HSE12s gives In2Te (space group P-3m1) a calculated electronic band gap of 0.00 eV.
SOGGA gives PbCd5Te2S4 (space group P1) a calculated electronic band gap of 1.39 eV.
PET-OMAD-S+D3(BJ) (machine-learned potential) gives NaPt2Se3 (space group R-3m) (remark: doubtful: it relaxed to a cell whose proportions differ from the given one's by over 8%) a formation enthalpy of -0.49 eV per atom.
r2SCAN gives MgCd5S4Te2 (space group Cm) (remark: doubtful) a m_h* (harmonic average over directions) of 0.698 m0.
Measurements on unstrained RbYS2 (R-3m) find a volume of 26.95 Å³/atom (302 K, diffraction). r2SCAN predicts that RbYS2 (space group P63/mmc) (+0.75% biaxial strain in the (10-10) plane) has a volume per atom of 27.7 A^3/atom.
PBEsol predicts that MgCaAuAg (space group F-43m) has a density of electronic states g(E) within roughly 0.2 eV on either side of the Fermi level of 0.461 states/eV per atom, a Fermi-surface average of v_F of 8.156 10⁵ m/s, a Hill shear modulus of 16.07 GPa, an isotropic Young's modulus in the Voigt–Reuss–Hill (VRH) scheme of 44.37 GPa, an elastic stiffness constant C11 of 80.41 GPa and an elastic stiffness constant C12 of 52.89 GPa.
r2SCAN predicts that SrSnO3 (strontium stannate) (space group Cmcm) (+1.6% uniaxial strain along [100], other dimensions held) has an E_strain of 3.397 meV/atom and a uniaxial stress σ (positive in tension) of 5.060 GPa.
HSE06 predicts that As2GeO5 (space group Cmc21) has a calculated min. direct gap of 3.809 eV.
r2SCAN+D3(BJ)-ATM predicts that Sc6RuP2 (space group P-62m) has a density of electronic states g(E) within roughly 0.2 eV on either side of the Fermi level of 1.116 states/eV per atom.
PBEsol+D3(BJ) predicts that CuIn4AlTe8 (space group P-42m) (remark: doubtful) has a m_h* (harmonic average over directions) of 0.198 m0.
SCAN+rVV10 predicts that Ta2Pd3RhAl2 (space group I4mm) has a formation enthalpy of -0.76 eV per atom.
As measured, WN (P-6m2) has a volume of 10.23 Å³/atom (diffraction). LAK predicts that WN (tungsten mononitride) (space group Pm-3m) has a volume per atom of 11.8 A^3/atom.